r²SCAN+rVV10 predicts that CdSe (space group P3221) has a cell volume per atom of 24.2 Å3/atom. When CdSe (P63mc) is measured, the volume is 28.05 Å³/atom (diffraction).
a fit to the RPA's screening (on r²SCAN's bands) gives ZrTl$_2$Te$_3$ (space group P2$_1$/m, #11) a screening parameter μ of 1.16 Å⁻¹.
r²SCAN gives the Zn$_2$PtCa$_3$ (201) surface (space group Pnma, #62) a γ$_{surf}$ of 0.64 J/m2.
r²SCAN predicts that NiVGe (space group Pnma, #62) has a calculated E$_{gap}$ of 0.00 eV.
the study of a defect in HSE06 (with r²SCAN's lattice and size correction) predicts that Al-site Ca in Al$_7$YN$_8$ (space group Cm, #8) has a defect acceptor ionization energy E$_A$ − E$_V$ calculated with HSE06 of 0.74 eV and a distance of the deepest charge transition level from the closer band edge, calculated with HSE06 of 0.74 eV.
r²SCAN+rVV10 predicts that Cd$_3$Ti$_3$O (space group Fd$\bar{3}$m, #227) has a min. optical phonon freq. (Γ point) of 7 cm⁻¹ and a frequency of the highest optical mode at q = 0 neglecting LO–TO splitting of 348 cm⁻¹.
r²SCAN predicts that AlCuGeSe$_4$ (space group I$\bar{4}$, #82) has an enthalpy of formation of -0.57 eV per atom.
r²SCAN, against HSE06's band edges gives Ta-site Zr in TaLi$_5$O$_5$ (space group C2/m, #12) an acceptor ionisation energy (E$_A$ − E$_V$) of 1.40 eV and a depth ΔE of the deepest defect level from the closer of E$_c$ and E$_v$ of 1.40 eV.
r²SCAN gives SrGeO$_3$ (space group P2$_1$2$_1$2$_1$, #19) a calculated E$_{gap}$ of 4.30 eV. As measured, SrGeO3 (cubic perovskite, Pm-3m) has a band gap of 2.7 eV.
r²SCAN gives the Al$_2$CaAs$_2$O$_7$ (11$\bar{2}$0) surface (space group R$\bar{3}$c, #167) a γ$_{surf}$ of 0.70 J/m2.
r²SCAN predicts that the (100) surface of Ca4ZrN4 (space group P-1) has a γ$_{surf}$ of 1.16 J/m2.
r²SCAN, against HSE06's band edges gives the O self-interstitial in YGG (Ga$_5$Y$_3$O$_{12}$) an E$_C$ − E$_D$ of 4.17 eV, an acceptor ionisation energy (E$_A$ − E$_V$) of 3.37 eV and a depth ΔE of the deepest defect level from the closer of E$_c$ and E$_v$ of 1.98 eV.
r²SCAN predicts that the UMgSr$_2$O$_6$ (10$\bar{1}$) surface (space group P2$_1$/c, #14) has a γ$_{surf}$ of 1.09 J/m2.
r²SCAN, against HSE06's band edges predicts that interstitial Ag in Ba2ZnO3 (space group C2/c) has an E$_C$ − E$_D$ of 1.18 eV, an acceptor ionisation energy (E$_A$ − E$_V$) of 3.23 eV and a depth ΔE of the deepest defect level from the closer of E$_c$ and E$_v$ of 1.18 eV.
RPBE gives the Cd$_5$Sc (010) surface (space group Cmmm, #65) (remark: on (010), C next to Cd, O to Cd and Sc, at a higher saddle than the lowest, with the bond at 1.37 Å) a RPBE transition-state energy for CO$_2$ dissociation of 1.40 eV.
r²SCAN gives Fe5Co6Ga (space group Immm) an elongation of the Wulff shape of 1.021, a flatness of the crystal's equilibrium form of 1.03, an average surface energy of the equilibrium crystal shape of 2.63 J/m2, a nanoparticle formation energy (size 5 nm) of 0.001 eV per atom and an equilibrium morphology sphericity of 0.96.
r²SCAN+rVV10 gives Ta4Ga2N (space group Pbam) a cell volume per atom of 15.3 Å3/atom.
the study of a defect (r²SCAN, against HSE06's band edges) gives Sn on As's site in Be2Si2As3P (space group C2) a defect formation enthalpy at mid-gap E$_F$ under the growth conditions most favourable to the defect of 1.68 eV.
r²SCAN predicts that an isolated Sr solute atom in PdCo$_3$ (space group P6$_3$/mmc, #194) has an enthalpy of solution of Sr of 3.50 eV, an enthalpy of dissolution per Sr atom at saturation of 5.61 eV and a V(cell with one Sr solute) − V(pristine cell) of 18.9 Å³.
r²SCAN, against HSE06's band edges predicts that Mg-site Ag in BeMgSe$_2$ (space group I$\bar{4}$2d, #122) has an acceptor ionisation energy (E$_A$ − E$_V$) of 1.29 eV and a depth ΔE of the deepest defect level from the closer of E$_c$ and E$_v$ of 1.29 eV.
r²SCAN predicts that the Al$_3$CuSc$_3$Si$_2$ (30$\bar{3}$1) surface (space group P$\bar{6}$2m, #189) has a workfunction of 4.06 eV.
r²SCAN gives Pd$_2$Y$_5$Te$_2$ (space group Cmce, #64) an enthalpy of formation of -1.10 eV per atom.
HSE06+D3 gives SnLiN (space group P6$_3$mc, #186) an enthalpy of formation of -0.28 eV per atom.
band alignment in G0W0 (on r²SCAN's bands) gives the BeSO$_4$ (100) surface (space group I$\bar{4}$, #82) an E$_{vac}$ − E$_{VBM}$ (G0W0, lowest-energy surface) of 12.15 eV and a G0W0 electron affinity of the most stable surface of 0.98 eV.